N12 predicts that Ni10SnSi (space group C2/m) has a magnetic moment of 0.00 Bohr magnetons per atom. M08-SO gives rhombohedral MnMgC₂O₆ (space group No. 148) (-1.5% biaxial strain in the (10-10) plane, other dimensions held) a magnetic moment of 0.50 Bohr magnetons per atom. mBEEF predicts that cubic Mn₂VNb (space group No. 225) (on the lattice of NbVMo2) (remark: doubtful: the run may have ended in a false, metastable or unconverged electronic or spin state) has a magnetic moment of 1.63 Bohr magnetons per atom. r2SCAN+SOC gives cubic AgRh (space group No. 221) a magnetic moment of 0.55 Bohr magnetons per atom. r2SCAN gives trigonal Al₃Cu₂Ti₃ (space group No. 156) a magnetic moment of 0.31 Bohr magnetons per atom. r2SCAN predicts that Mn3FeNi2 (space group P4/mmm) has a magnetic moment of 2.16 Bohr magnetons per atom. r2SCAN+SOC predicts that orthorhombic MnC₄ (space group No. 58) (on the lattice of MnB4) has a magnetic moment of 0.33 Bohr magnetons per atom. GAM gives monoclinic CuCrSe₄ (space group No. 10) (on the lattice of CrAuSe4) a magnetic moment of 0.00 Bohr magnetons per atom. PBEsol predicts that orthorhombic OsMn₂Si (space group No. 47) (remark: doubtful) has a magnetic moment of 0.50 Bohr magnetons per atom. PBE0-1/3 predicts that Mg2NiO3 (space group Immm) (-1% uniaxial strain along [100]) has a magnetic moment of 0.00 Bohr magnetons per atom. r2SCAN gives cubic Fe₄TiTa (space group No. 216) (on the lattice of HfTiFe4) (remark: doubtful) a magnetic moment of 1.23 Bohr magnetons per atom. HSE06 gives rhombohedral Ni₄CaO₈ (space group No. 166) (-1% uniaxial strain along [0001]) a magnetic moment of 0.15 Bohr magnetons per atom. BEEF-vdW predicts that triclinic AlScMnS₂Se₂ (space group No. 1) has a magnetic moment of 0.71 Bohr magnetons per atom. r2SCAN+D3(BJ)-ATM predicts that K2VBr3F (space group Immm) (remark: not the ground state) has a magnetic moment of 0.43 Bohr magnetons per atom. PBEsol predicts that cubic CuCsFr₂F₆ (space group No. 225) (on the lattice of Fr2CsAgF6) has a magnetic moment of 0.20 Bohr magnetons per atom. In the lab, unstrained Ni0.5Pt0.5 (alloy, Fm-3m) shows a saturation moment per atom of 0.22 μB (average moment per atom). PBEsol predicts that rhombohedral NiPt (space group No. 166) (-0.5% biaxial strain in the (11-20) plane) has a magnetic moment of 0.48 Bohr magnetons per atom.